formula & symmetry & system & method & result & experimental value \\
\hline
CoNi2F6 & P42/mnm & - & HSE06 & calculated least direct gap 5.19 eV & - \\
MnIn2SnP4 & I-4 & - & r2SCAN & largest atomic moment 4.07 μB; magnetisation 0.00 T; lead of parallel spins over the best other order -19 meV per magnetic atom & - \\
HfCs2F6 & Fm-3m & - & r2SCAN & formation energy -3.71 eV/atom & - \\
GdRbO2 & R-3m & - & r2SCAN & calculated band gap 3.84 eV & - \\
FeMn2LiO4 & Pmn21 & - & r2SCAN & density 4.14 g/cm³; energy above competing phases 10 meV/atom; cohesive energy 4.94 eV/atom & - \\
BeMnBaAs2 & P4/nmm & transition: Néel & r²SCAN+rVV10 fit to orders & Curie-Weiss temperature by the fit to orders -2495 K & - \\
GaNi4As & Pmn21 & - & r2SCAN & net magnetic moment 0.00 μB/atom & - \\
ZrYTlS6 & C2/m & - & r²SCAN+rVV10 & density 4.63 g/cm³; cohesive energy 4.87 eV/atom & - \\
Mo3Sn2O8 & R3m & - & r²SCAN+rVV10 & formation energy -1.91 eV/atom & - \\
Cu2TiMg & P4/nmm & - & r2SCAN & net magnetic moment 0.00 μB/atom & - \\
monoclinic Bi2Pd & - & - & r2SCAN & formation energy -0.20 eV/atom & - \\
KSnAs & P63mc & - & optB86b-vdW & net magnetic moment 0.00 μB/atom & - \\
RuBaPF & P4/nmm & - & PBE & formation energy -2.04 eV/atom & - \\
ReWB & P-62m & ISPIN = 1 & PBE & density 17.33 g/cm³; cohesive energy 7.66 eV/atom; states at Fermi level 0.39 per eV per atom & - \\
beta-SbO2 & - & - & r²SCAN+rVV10 & bulk modulus 109 GPa & bulk modulus 105 GPa (powder, 296 K, synchrotron XRD in a diamond anvil cell) \\
2H-AlAgO2 & - & temperature: 300 & Boltzmann equation in PET-MAD (on a structure that the potential relaxed and DFT didn't) & mean lattice thermal conductivity at 300 K by the Boltzmann equation in a learned potential 45.30 W/(m K); lattice thermal conductivity in its best direction at 300 K by the Boltzmann equation in a learned potential 49.30 W/(m K); lattice thermal conductivity in its worst direction at 300 K by the Boltzmann equation in a learned potential 37.2 W/(m K); ratio of the best direction's lattice thermal conductivity to the worst's at 300 K by the Boltzmann equation in a learned potential 1.33; mean lattice thermal conductivity with one isotope of each element at 300 K by the Boltzmann equation in a learned potential 46.20 W/(m K); mean width of the phonons, as a share of their frequency, at 300 K by the Boltzmann equation in a learned potential 0.8 % & - \\